First-principles data

With HSE06, we obtain for monoclinic Sr(IO3)2·H2O in C2/c, #15 a computed band gap Eg of 5.06 eV.

With HSE06, we obtain for CsCuZrTe3 in Cmcm a computed band gap Eg of 0.27 eV.

With HSE06, we obtain for cubic ThCs2Br6 in Fm-3m, #225 a computed band gap Eg of 5.25 eV.

With HSE06, we obtain for monoclinic Sn4Er4CaTe11 in C2/m, #12 (remark: 4f levels left out) a computed band gap Eg of 1.52 eV.

With HSE06, we obtain for GaSn2Br5 in Pbcn a computed band gap Eg of 2.93 eV.

As measured, MgF2 (P42/mnm) has an optical gap of 11.8 eV (single crystal, approximate one-photon absorption edge). With HSE06, we obtain for rutile MgF2 a computed band gap Eg of 9.47 eV.

Experiment gives C10H8 (P21/c) an optical gap of 3.9 eV (lowest singlet exciton). Calculations on naphthalene (C10H8) with HSE06 yield a computed band gap Eg of 3.83 eV.

When CdO (phase not stated) is measured, the band gap is 0.84 eV (100 K, indirect, thermoreflectance). With HSE06, we obtain for wurtzite CdO in P63mc a computed band gap Eg of 1.10 eV.

With HSE06, we obtain for Hg8Sb3O4F15 in P1 a computed band gap Eg of 3.36 eV.

Calculations on Li3ScAs2 in P-3m1 with HSE06 yield a computed band gap Eg of 0.28 eV.

Calculations on LiBeP in F-43m with GW (G0W0 from r2SCAN) yield a computed band gap Eg of 2.16 eV.

Calculations on tetragonal CuCs2HCl6 in P42/mnm, #136 with HSE06 yield a computed band gap Eg of 1.92 eV.